First-principles data

According to DFT (PBEsol), MgCo₂Al₃ (P4/mmm, No. 123) (remark: without LO-TO splitting) has a highest zone-center phonon frequency of 375 cm-1. According to SevenNet-0 (machine-learned potential), Lu₂Ru₃Pt (R-3m, No. 166) (fixed La₂Ru₃Pt cell) (remark: without LO-TO splitting) has a highest zone-center phonon frequency of 220 cm-1. At the rVV10 level, CaMgK₂I₆ (Pm, No. 6) (remark: without LO-TO splitting) shows a highest zone-center phonon frequency of 222 cm-1. According to DFT (PBEsol), ordered LiIn₀.₅Ga₀.₅S₂ (I-4, No. 82) (under an applied pressure of 8 GPa) (remark: without LO-TO splitting) has a highest zone-center phonon frequency of 536 cm-1. At the DFT (PBEsol) level, rhombohedral KNbO₃ (+1% biaxial strain parallel to (0001)) (remark: without LO-TO splitting) shows a highest zone-center phonon frequency of 561 cm-1. Experimentally, unstrained KNbO3 (R3m) has a highest zone-centre phonon of 600 cm⁻¹ (A1(TO) frequency). According to DFT (PBEsol), PdPb2 (I4/mcm) (on the lattice of PdIn2) (remark: without LO-TO splitting) has a highest zone-center phonon frequency of 206 cm-1. At the DFT (PBEsol) level, SrGa2Al4 (Cmmm) (remark: without LO-TO splitting) shows a highest zone-center phonon frequency of 295 cm-1. At the PET-OMAD-S (machine-learned potential) level, Zr2VB4 (Immm) (+2.4% biaxial strain in the (001) plane, other dimensions held) (remark: without LO-TO splitting) shows a highest zone-center phonon frequency of 877 cm-1. According to r2SCAN meta-GGA, Sr₂Sb₂O₇ (Imma, No. 74) (remark: without LO-TO splitting) has a highest zone-center phonon frequency of 776 cm-1. According to r2SCAN meta-GGA, NaHgPS4 (I-4) (remark: without LO-TO splitting) has a highest zone-center phonon frequency of 537 cm-1. According to r2SCAN meta-GGA, L21 TaCo₂Ga (-2.4% biaxial strain parallel to (001)) (remark: without LO-TO splitting) has a highest zone-center phonon frequency of 250 cm-1. At the MACE-MPA-0+D3(BJ) (machine-learned potential) level, Ga₃AlNAs₃ (Pm, No. 6) ((001) biaxial strain, ε∥ = +1%, ε⊥ = 0) (remark: without LO-TO splitting) shows a highest zone-center phonon frequency of 428 cm-1. According to PET-MAD-S 1.6 (machine-learned potential), TiW3 (P4/mmm) (remark: without LO-TO splitting) has a highest zone-center phonon frequency of 281 cm-1. At the r2SCAN+D3(BJ) level, CuC4N3 (Ima2) (on the lattice of AgC4N3) (remark: without LO-TO splitting) shows a highest zone-center phonon frequency of 2215 cm-1. At the DFT (PBEsol) level, BaSrAsI (R3m, No. 160) (remark: without LO-TO splitting) shows a highest zone-center phonon frequency of 146 cm-1. According to r2SCAN meta-GGA, NiAs-type TiS (strained +1.5% in shear between [11-20] and [1-100]) (remark: without LO-TO splitting) has a highest zone-center phonon frequency of 346 cm-1. According to DFT-LDA, AgAlSnS4 (I-4) (remark: without LO-TO splitting) has a highest zone-center phonon frequency of 445 cm-1. According to SevenNet-l3i5 (machine-learned potential), NbCoGe (P63mc) (remark: without LO-TO splitting) has a highest zone-center phonon frequency of 263 cm-1. At the DFT (PBEsol) level, Hg₂Zn₄S₃Se₃ (P3m1, No. 156) (uniaxial [0001] strain of +2%) (remark: without LO-TO splitting) shows a highest zone-center phonon frequency of 320 cm-1. According to HSE12s, Ta₂MoN₃ (R32, No. 155) (remark: without LO-TO splitting) has a highest zone-center phonon frequency of 609 cm-1. At the PET-OMat-S (machine-learned potential) level, hexagonal MoP ((11-20) biaxial strain, ε∥ = +3%, ε⊥ = 0) (remark: without LO-TO splitting) shows a highest zone-center phonon frequency of 367 cm-1. As measured, unstrained MoP (P-6m2) has a highest zone-centre phonon of 409 cm⁻¹ (single crystal, Raman at room temperature). At the r2SCAN meta-GGA level, Nb₂Pt (I4/mcm, No. 140) (remark: without LO-TO splitting) shows a highest zone-center phonon frequency of 264 cm-1. According to DFT (PBEsol), Ta₃Al₅ (Cmmm, No. 65) (remark: without LO-TO splitting) has a highest zone-center phonon frequency of 348 cm-1. At the r2SCAN meta-GGA level, ZnCd₂Te₃ (P3m1, No. 156) (remark: without LO-TO splitting) shows a highest zone-center phonon frequency of 188 cm-1.